Calculated properties

| compound | symmetry | case | method | remark | result | experiment |
|---|---|---|---|---|---|---|
| gupeiite (Fe₃Si) | - | - | LAK | - | a 5.761 Å | a = 5.653 Å (D0_3) |
| BaTi4O9 | Pmmn | - | revPBE+D3 | - | cell volume per atom 12 Å^3/atom | - |
| ErFeO₃ (erbium iron oxide) | Pnma | - | r2SCAN0 | in its own antiferromagnetic order; 4f moments left out | net magnetic moment μ 0.0 Bohr magnetons per atom | - |
| Sr(OH)₂ | Pnma | - | r2SCANh | - | E_form -2.0 eV/atom | formation enthalpy -969 kJ/mol |
| demicheleite-(Cl) (BiSCl) | Pnma | - | vdW-DF3-opt2 | - | E_form -0.8 eV/atom | formation enthalpy -207.5 kJ/mol (powder, 298 K, decomposition pressure measurements) |
| YbB6 | Pm-3m | - | RPBE | - | E_form -0.4 eV/atom | - |
| SrAuSi₃ (strontium gold silicide) | I4mm | - | r2SCAN+D4 | - | cell volume per atom 19 Å^3/atom | - |
| Mn₂ZnAs₂ (manganese zinc arsenide) | P3̄m1 | - | DFT-r2SCAN | - | Mn spin moment 3.96 Bohr magnetons | - |
| tetragonal Na₃PS₄ | P4̄2₁c | - | revPBE+D3 | - | calculated energy band gap 2.2 eV | band gap 4.05 eV (powder, UV-vis diffuse reflectance) |
| NiO | Fm-3m | - | DFT-PBE | - | E_form -0.6 eV/atom | formation enthalpy -239.7 kJ/mol (298.15 K) |
| CdMoTeO6 | P-421m | on the r2SCAN+rVV10 structure | G₀W₀@r2SCAN, plus r2SCAN's shift by spin-orbit coupling | - | calculated direct gap E_g^dir 5.01 eV | band gap 3.59 eV (tetragonal) |
| lawsonite (CaAl₂Si₂O₇(OH)₂·H₂O) | Cmcm | - | BEEF-vdW | - | E_form -2.3 eV/atom | formation enthalpy -4858.5 kJ/mol for CaAl2Si2O8(H2O)2 (lawsonite) |
| OsSb2 | Pnnm | on the r2SCAN structure | QSGW | - | calculated energy band gap 0.6 eV | band gap 0.2 eV |
| B2 TiCo | Pm3̄m | - | optB86b-vdW | - | a 2.957 Å | a = 2.994 Å (cubic) |
| LaPO₄ | P2₁/c | - | DFT-r2SCAN | - | E_form -3.3 eV/atom | formation enthalpy -1994 kJ/mol (powder, 298 K, oxide melt solution calorimetry) |
| RuO2 | Pa-3 | - | revTPSS | - | cell volume per atom 9 Å^3/atom | RuO2 (P42/mnm): volume 10.45 Å³/atom (diffraction) |